Computed values

Q: What does LDA give for MoHfC2 (P-3m1) (on the lattice of MoVC2)?
A: The calculated band gap E<sub>g</sub> is 0.00 eV.

Q: What does PBE0 give for B2NP (P3m1) (+0.75% biaxial strain in the (0001) plane)?
A: The calculated band gap E<sub>g</sub> is 2.01 eV.

Task: estimate the r²SCAN result for Pt2CuAg (P4/mmm).
Answer: calculated band gap E<sub>g</sub> 0.00 eV

Task: estimate the HSE06@PBE result for α-GaLiO<sub>2</sub>.
Answer: calculated band gap E<sub>g</sub> 5.72 eV
As measured, GaLiO2 (Pna21) has a band gap of 5.6 eV (powder, optical band gap).

Task: estimate the PBEsol result for cubic F<sub>6</sub>GeRb<sub>2</sub>.
Answer: calculated band gap E<sub>g</sub> 6.21 eV

Task: estimate the WC result for B2 RhSc (Pm-3m).
Answer: calculated band gap E<sub>g</sub> 0.00 eV
Experimentally, it has a band gap of 0 eV (CsCl type, a metal, no gap).

Task: estimate the r²SCAN result for C<sub>3</sub>HfTi<sub>2</sub> (I4/mmm).
Answer: calculated band gap E<sub>g</sub> 0.00 eV

Q: What does PBE0@PBE give for AlHSiSr (P3m1)?
A: The calculated band gap E<sub>g</sub> is 1.61 eV.
In experiments on AlHSiSr (P3m1), the optical gap is 0.63 eV (at an unstated temperature, by optical absorption).

Q: What does HSE06 give for K<sub>2</sub>Pt (Fm-3m)?
A: The calculated band gap E<sub>g</sub> is 2.26 eV.

Q: What does r2SCAN+D4 give for Mg<sub>2</sub>N<sub>2</sub>Sr (P-3m1) (+1.6% strain along [11-20], no Poisson relaxation)?
A: The calculated band gap E<sub>g</sub> is 2.35 eV.

Task: estimate the PBE+rVV10L result for α-B<sub>2</sub>Mo (in the NbB<sub>2</sub> lattice).
Answer: calculated band gap E<sub>g</sub> 0.00 eV
In experiments on unstrained B2Mo (hexagonal, P6/mmm), the band gap is 0 eV (metallic, no gap).

Task: estimate the GW (G0W0 from PBE) result for cubic BAs (F-43m).
Answer: calculated band gap E<sub>g</sub> 1.77 eV
In experiments on BAs (F-43m), the band gap is 1.81 eV (cubic).